{"formula": "hafnium tungsten nitride HfWN", "sg": "P3m1, #156", "xc": "PET-OMat-S (machine-learned potential)", "formation energy per atom [eV atom⁻¹]": -0.7}
{"formula": "hafnium tantalum niobium carbide Hf₂TaNb₃C₆", "sg": "P3̄m1, #164", "xc": "r2SCAN+SOC", "D(E) averaged from about 0.4 eV below to about 0.4 eV above E_F [states/eV per atom]": 0.295}
{"formula": "MgPb₄S₂Se₃", "sg": "R3m, #160", "case": "(112̄0) facet, 6.2 Å film", "xc": "TASK", "remark": "doubtful: the cells may differ in a second way, such as a distortion that only some of them made, so their differences needn't come from the stated change", "E_vac − E_CBM [eV]": 3.2}
{"formula": "strontium magnesium sulfide Sr₂MgS₃", "sg": "P3̄m1, #164", "xc": "PBEsol+D3(BJ)", "electron band mass [m_0]": 0.43}
{"formula": "tellurium trioxide", "sg": "P6₃22, #182", "xc": "HSE06 hybrid DFT", "theoretical max. energy gap near E_F [eV]": 1.796, "theoretical energy gap between occupied and unoccupied states [eV]": 1.796, "measured": "TeO3 (R-3c): optical gap = 3.1 eV (at an unstated temperature, by diffuse reflectance)"}
{"formula": "In₅GaAs₄Sb₂", "sg": "P3m1, #156", "case": "Ge_As (site 1 of 4), 1 in 12", "xc": "r2SCAN meta-GGA", "substitution energy E_sub [eV]": 1.2}
{"formula": "In₄AlAs₂Sb₃", "sg": "Imm2, #44", "case": "(100) facet, 6.6 Å film", "xc": "PET-MAD-S 1.6 (machine-learned potential)", "E_surf [J/m²]": 0.6}
{"formula": "intermetallic Mo₈Ru", "sg": "I4/mmm, #139", "xc": "HSE06 hybrid DFT", "D(E) averaged from about 0.4 eV below to about 0.4 eV above E_F [states/eV per atom]": 0.622}